Simulation summary

Formula & Space group & System & Method & Remark & Average volume per atom [Å3/atom] & lab value \\
\hline
rhombohedral AgLi₃Nd₂ & R3̄m, rhombohedral & - & PBEsol & - & 22.1 & - \\
α-hafnium & - & - & PBE & - & 22.6 & volume 22.38 Å³/atom (diffraction) \\
monoclinic Ti₂NiCuF₁₁ & C2/m, monoclinic & - & PBE+U & - & 12.7 & - \\
rhombohedral BiFeO3 & R3c & at 5 GPa & PBE & - & 12.3 & BiFeO3 (R3c) at ambient pressure: volume 12.36 Å³/atom (296 K, diffraction) \\
Zr3Mo2AlN6 & P3m1 & -3% uniaxial strain along [0001] & PET-OMAD-S (machine-learned potential) & - & 10.6 & - \\
cubic Cd₃Ta & Pm3̄m, cubic & biaxial ε∥ = -0.5%, (001) plane & PET-OMat-S (machine-learned potential) & - & 19.8 & - \\
monoclinic Al₃In₂Sc₂N₇ & Cm, monoclinic & biaxial ε∥ = -1.5%, (001) plane & PBEsol & doubtful: the cells may differ in a second way, such as a distortion that only some of them made, so their differences needn't come from the stated change & 10.7 & - \\
rhombohedral Al₄C₂Si & R3m, rhombohedral & - & LDA & - & 13.5 & - \\